First-principles data

Q: What does DFT-PBEsol give for trigonal AlCu2InO4 [P-3m1, No. 164] (on the lattice of ScCu2InO4)?
A: The calculated smallest direct gap is 0.995 eV.

Q: What does GFN1-xTB (tight binding) give for an ultrathin sheet of ZrSe2 (+3% uniaxial strain in its plane, at right angles to a shortest lattice vector)?
A: The lowest zone-center optical phonon frequency (negative if imaginary) is 98.31 cm-1.

Task: estimate the DFT-PBE result for AgCuAl2 [R3m] (+2% biaxial strain in the (11-20) plane, other dimensions held).
Answer: D(E) averaged from about 0.2 eV below to about 0.2 eV above EF 0.308 states/eV per atom, E_strained − E_unstrained 8.250 meV per atom and avg. in-plane stress (+ = tension) 4.069 GPa

Task: estimate the r²SCAN+rVV10 result for hexagonal YSnPI2 [P-6m2, No. 187] (at 6 GPa) (remark: doubtful).
Answer: D(E) averaged from about 0.2 eV below to about 0.2 eV above EF 0.102 states/eV per atom

Q: What does DFT-PBE give for SnGe2Si2 [Cm] (remark: doubtful: the gap is so narrow that the bands may be inverted)?
A: The electron effective mass m* is 0.15 mₑ.

Q: What does DFT-r2SCAN give for tetragonal Sn2GePb [P-4m2, No. 115]?
A: The calculated electronic band gap is 0.0 eV.

Task: estimate the DFT-PBE result for WMoO6 [P4mm].
Answer: E_f -2.1 eV per atom

Task: estimate the DFT-r2SCAN result for Nb2MoRu9 [P4/mmm] (at 4 GPa).
Answer: ΔV/V0 -1.300 %

Q: What does DFT-r2SCAN give for orthorhombic Pd5NiGe3 [Amm2, No. 38] (-0.8% biaxial strain in the (001) plane)?
A: The atomic volume is 14 Å³ per atom.

Task: estimate the DFT-PBE result for hexagonal W2MoN3 [P-6m2, No. 187].
Answer: atomic volume 10 Å³ per atom

Q: What does PET-OMAD-S (machine-learned potential) give for trigonal HfZr2CN2 [P3m1, No. 156] (-2% biaxial strain in the (11-20) plane)?
A: The atomic volume is 12 Å³ per atom.

Q: What does DFT-PBEsol give for a sheet of ZrNCl (+1.2% biaxial strain in its plane)?
A: The E_vac − E_VBM is 6.5 eV.

Task: estimate the DFT-PBE result for trigonal MgZnO2 [P3m1, No. 156] (-2.4% uniaxial strain along [11-20]).
Answer: atomic volume 12 Å³ per atom

Task: estimate the DFT-PBEsol result for monoclinic VLiI2F [C2/m, No. 12] (on the lattice of VCuI2F).
Answer: net magnetic moment μ 0.0 μB/atom

Q: What does DFT (LDA) give for HfSnO4 [Pmmn] (remark: doubtful: it includes the strain energy of another functional's geometry)?
A: The E_f is -2.9 eV per atom.

Q: What does PET-OMAD-S (machine-learned potential) give for monoclinic InGa3Al3Sb7 [Cm, No. 8] (remark: without LO-TO splitting)?
A: The ω_max(Γ) is 316 cm-1.

Experiment gives unstrained SiO2 (phase not stated) a band gap of 8.8 eV (approximate value).
Task: estimate the r²SCAN+D3(BJ) result for high quartz (SiO2) (-3% biaxial strain in the (10-10) plane).
Answer: calculated electronic band gap 6.2 eV

Task: estimate the DFT (LDA) result for Y2TaNbO8 [P2] (at 4 GPa).
Answer: calculated smallest direct gap 3.703 eV

Task: estimate the DFT-r2SCAN result for trigonal In2PbHfO4 [P-3m1, No. 164] (remark: doubtful: it relaxed to a cell whose proportions differ from the given one's by over 8%).
Answer: E_f -1.7 eV per atom

Task: estimate the EAM (force field) result for tetragonal Fe6CoNi [P4/mmm, No. 123].
Answer: G_Hill 69.35 GPa, Young's modulus E in the Hill approximation 183.1 GPa, C11 300.1 GPa, C12 63.67 GPa, C13 147.9 GPa and C33 206.1 GPa

Q: What does DFT (LDA) give for orthorhombic SBr [Aea2, No. 41]?
A: The calculated smallest direct gap is 1.988 eV.

In the lab, HfSiO4 (I41/amd) at ambient pressure shows a volume of 10.73 Å³/atom (diffraction).
Task: estimate the BLYP result for tetragonal HfSiO4 [I4_1md, No. 109] (at 15 GPa).
Answer: atomic volume 10 Å³ per atom

Q: What does DFT-PBEsol give for monoclinic InGaN2 [Cm, No. 8]?
A: The electron effective mass m* is 0.07 mₑ.

Task: estimate the GFN1-xTB (tight binding) result for an ultrathin sheet of W3S5Se (+2.25% uniaxial strain along a shortest lattice vector, other dimensions held).
Answer: E_strained − E_unstrained 5.137 meV per atom and in-plane uniaxial stress (+ tensile, − compressive) 2.367 N/m

Task: estimate the DFT-PBEsol result for Pb5C4Ge [R3m] (remark: doubtful: the cells may differ in a second way, such as a distortion that only some of them made, so their differences needn't come from the stated change).
Answer: lattice parameter along the a axis 3.823 Å and c 49.12 Å

Q: What does DFT (LDA) give for tetragonal TiMoRh3Co3 [P-4m2, No. 115] (remark: doubtful: it includes the strain energy of another functional's geometry)?
A: The E_f is -0.3 eV per atom.

Q: What does PET-MAD-S 1.6 (machine-learned potential) give for tetragonal W2AuAl5 [P4/mmm, No. 123] (+1% biaxial strain in the (001) plane)?
A: The atomic volume is 16 Å³ per atom.

Task: estimate the DFT-PBE result for trigonal Li2HfN2 [P-3m1, No. 164].
Answer: C33 193.5 GPa, C44 107.7 GPa, Poisson's ratio νH in the Hill approximation 0.159, aggregate compressional wave velocity VP 6.351 km s⁻¹, transverse sound velocity vt of the polycrystalline aggregate 4.043 km s⁻¹ and elastic-constant Debye temperature TD 612.4 K

Q: What does SevenNet-0 (machine-learned potential) give for tetragonal CuBiTe2 [P-4m2, No. 115] (remark: without LO-TO splitting)?
A: The ω_max(Γ) is 154 cm-1.

Task: estimate the PET-OMAD-S (machine-learned potential) result for cubic ZnSnN2 [F-43m, No. 216].
Answer: bulk modulus 135 GPa

Q: What does DFT-PBEsol give for tetragonal BaSrTi2O6 [P4mm, No. 99] (+3% biaxial strain in the (001) plane)?
A: The atomic volume is 13 Å³ per atom.

Q: What does DFT-r2SCAN give for triclinic Ni3As4O14 [P-1, No. 2]?
A: The net magnetic moment μ is 0.4 μB/atom.